Calculated properties

When ordered In0.75Ga0.25P0.25As0.75 (space group P3m1, trigonal) is calculated with r2SCAN (remark: without LO-TO splitting), the maximum zone-center phonon frequency (no LO-TO splitting) is 321 1/cm.
We ran optB88-vdW on CaLaPd2As2 (space group P-3m1, trigonal) and found that its mean atomic volume is 22.4 A^3/atom.
When CeFeGe3 (space group I4mm, tetragonal) is calculated with EV93 (remark: doubtful: the average over energy may be far from the value at the Fermi level itself, and can even change the other way), the electronic density of states near the Fermi level (within about 0.2 eV) is 1.038 states/eV per atom.
We ran PBEsol on diamond (C) (ε_[111] = -2.4%, uniaxial) and found that its lowest q = 0 optical phonon frequency ν_opt (minus sign if imaginary) is 1316 1/cm, its orientation-averaged phonon thermal conductivity at 300 K is 2538 W/(m K), its basal-plane (⊥ c) lattice thermal conductivity at T = 300 K is 2482 W/(m K), its c-axis κ_lat at 300 K is 2650 W/(m K) and its mean κ_lat of the monoisotopic crystal at T = 300 K is 3451 W/(m K). Experiment gives unstrained C (Fd-3m) a thermal conductivity of 2200 W/(m K) (300 K). Experiment gives unstrained C (diamond, Fd-3m) a thermal conductivity of 2000 W/(m K) (type I) and a thermal conductivity of 2000 W/(m K).
We ran r2SCAN-L on P-Ti3AlC (ε_[110] = +2.25%, uniaxial) and found that its electronic density of states near the Fermi level (within about 0.2 eV) is 0.635 states/eV per atom, its E_strain is 5.046 meV atom⁻¹ and its applied uniaxial stress (σ > 0 for tension) is 5.091 GPa.
When Ti2Al3 (space group P4/m, tetragonal) is calculated with LAK, the calculated energy gap is 0.00 eV.
We ran PET-OMAD-S (machine-learned potential) on NaScAg2Cl6 (space group R3, rhombohedral) (remark: without LO-TO splitting) and found that its maximum zone-center phonon frequency (no LO-TO splitting) is 284 1/cm.
When ordered In0.25Ga0.75As0.5Sb0.5 (space group Amm2, orthorhombic) is calculated with PBEsol+D3, the mean atomic volume is 27.1 A^3/atom.
We ran PBEsol on CuInPd (space group P21/m) and found that its mean atomic volume is 15.3 A^3/atom.
We ran r2SCAN+D3(BJ) on YTiNO2 (space group I212121, orthorhombic) and found that its static ε_r is 111.2.
When TiAuZn2 (space group P4/mmm, tetragonal) is calculated with BLYP, the lowest q = 0 optical phonon frequency ν_opt (minus sign if imaginary) is 92.30 1/cm.
When La2ZnPdO6 (space group R-3, rhombohedral) is calculated with HSE06, the calculated energy gap is 3.17 eV.
We ran CAM-B3LYP on HfZr2SiO8 (space group I-42m, tetragonal) (P = 15 GPa) and found that its calculated energy gap is 9.20 eV.
When AgSc2AsSe2 (space group I-4m2) (+1% uniaxial strain along [100]) is calculated with MACE-MPA-0 (machine-learned potential), the E_strain is 0.265 meV atom⁻¹ and the applied uniaxial stress (σ > 0 for tension) is 0.294 GPa.
We ran HSE06 on Sr7MgSi4 (space group P-43m) (remark: doubtful: it includes the strain energy of another functional's geometry) and found that its ΔH_f is -0.32 eV/atom.
We ran PBEsol on Ca2WO5 (space group C2/m, monoclinic) (constrained to the Sr2WO5 lattice) and found that its maximum phonon frequency at Γ (simulation cell) is 906.9 1/cm.
When KNa2AuO2 (space group Pnnm, orthorhombic) is calculated with WC, the lowest q = 0 optical phonon frequency ν_opt (minus sign if imaginary) is 50.11 1/cm.
When ScIrCoIn (space group F-43m, cubic) is calculated with r2SCAN, the ΔH_f is -0.47 eV/atom.
We ran HSE06 on SrInClBr2 (space group P21/m, monoclinic) ((001) biaxial strain, ε_∥ = +2.4%, ε_⊥ = 0) and found that its calculated energy gap is 3.85 eV.
When La2S3 (space group Pnma) is calculated with N12, the calculated energy gap is 1.12 eV. As measured, La2S3 (phase not stated) has a band gap of 3.0 eV.
We ran PBEsol on Hf5In (space group P4/mmm, tetragonal) and found that its ρλ figure of merit for c-axis transport is 30.57 10⁻¹⁶ Ω m².
When Ba2Al2O5 (space group I-42m, tetragonal) is calculated with PBEsol+D3, the mean atomic volume is 13.7 A^3/atom.
We ran optB86b-vdW+SOC on VAuGa (space group P-62m) (on the lattice of VIrGa) and found that its calculated energy gap is 0.00 eV.
When ordered Rb0.5Na0.5CdP (space group P4mm, tetragonal) is calculated with r2SCAN+D4 (remark: doubtful), the average electronic part of the relative permittivity is 8.091 and the directionally averaged long-wavelength refractive index is 2.845.